First-principles data

When PbCdSTe (R3m, No. 160) is calculated with r²SCAN, the lattice constant a is 4.245 Å, the lattice constant c is 20.90 Å, the density is 7.320 g/cm³, the mean distance to the nearest neighbour is 2.917 Å and the shortest distance between two atoms is 2.784 Å.

We ran r²SCAN on Li<sub>4</sub>BaBi<sub>2</sub> (R-3m, No. 166) and found that its lattice constant a is 4.872 Å, its lattice constant c is 26.80 Å, its density is 5.273 g/cm³, its mean distance to the nearest neighbour is 2.969 Å and its shortest distance between two atoms is 2.832 Å.

We ran r²SCAN on a Cd<sub>Ag</sub> center in tetragonal AgInS<sub>2</sub> (1 in every 8 substituted) and found that its lattice constant a is 5.901 Å, its lattice constant c is 11.48 Å, its mean distance from the doped site to its 4 nearest neighbours is 2.576 Å and its change in volume per atom is 1.464 %.

When Nb<sub>2</sub>F<sub>5</sub> (Im-3m, No. 229) is calculated with r²SCAN, the lattice constant a is 8.197 Å. In the lab, Nb2F5 (Im-3m) shows a = 8.19 Å (X-ray diffraction).

When a Hg<sub>Zn</sub> center in RbZn<sub>2</sub>BO<sub>3</sub>Br<sub>2</sub> (R32, No. 155) (1 in every 8 substituted) is calculated with HSE, the lattice constant a is 5.019 Å, the lattice constant c is 30.09 Å, the mean distance from the doped site to its 3 nearest neighbours is 2.242 Å and the change in volume per atom is 1.992 %.

We ran r²SCAN on CrB-type YGe (Cmcm, No. 63) and found that its lattice constant a is 4.286 Å, its lattice constant b is 10.73 Å, its lattice constant c is 3.954 Å, its density is 5.901 g/cm³, its mean distance to the nearest neighbour is 2.828 Å and its shortest distance between two atoms is 2.685 Å. Measurements on YGe (Cmcm) find a = 4.262, b = 10.694, c = 3.941 Å (powder, diffraction, on the paper's own axes).

When Ni<sub>3</sub>Cu<sub>2</sub>Al<sub>3</sub> (P-1, No. 2) is calculated with r²SCAN, the lattice constant a is 5.024 Å, the lattice constant b is 6.572 Å, the lattice constant c is 6.589 Å, the density is 6.745 g/cm³, the mean distance to the nearest neighbour is 2.442 Å and the shortest distance between two atoms is 2.422 Å.

When a B<sub>Ga</sub> center (site 1 of 3) in In<sub>3</sub>Ga<sub>3</sub>PSb<sub>5</sub> (Cm, No. 8) (B doping level: 16.7%) is calculated with HSE, the lattice constant a is 14.34 Å, the lattice constant b is 4.352 Å, the lattice constant c is 12.34 Å, the mean distance from the doped site to its 4 nearest neighbours is 2.280 Å and the change in volume per atom is -3.875 %.

When Nb<sub>2</sub>Co<sub>3</sub>Cu (R-3m, No. 166) is calculated with r²SCAN, the lattice constant a is 4.794 Å and the lattice constant c is 11.45 Å.

We ran r²SCAN on a Ta<sub>Nb</sub> center in YNbN<sub>2</sub> (P6<sub>3</sub>/mmc, No. 194) (1 in every 8 substituted) and found that its lattice constant a is 3.187 Å, its lattice constant c is 11.06 Å, its mean distance from the doped site to its 6 nearest neighbours is 2.234 Å and its change in volume per atom is -0.106 %.

When an As<sub>P</sub> center in In<sub>5</sub>NP<sub>4</sub> (I-4, No. 82) (1 in every 16 substituted) is calculated with r²SCAN, the lattice constant a is 9.042 Å, the lattice constant c is 5.731 Å, the mean distance from the doped site to its 4 nearest neighbours is 2.615 Å and the change in volume per atom is 0.495 %.

We ran r²SCAN on a Si<sub>C</sub> center in tetragonal YC<sub>2</sub> (1 in every 16 substituted) and found that its lattice constant a is 3.680 Å, its lattice constant c is 6.327 Å, its mean distance from the doped site to its nearest neighbour is 1.727 Å and its change in volume per atom is 2.537 %.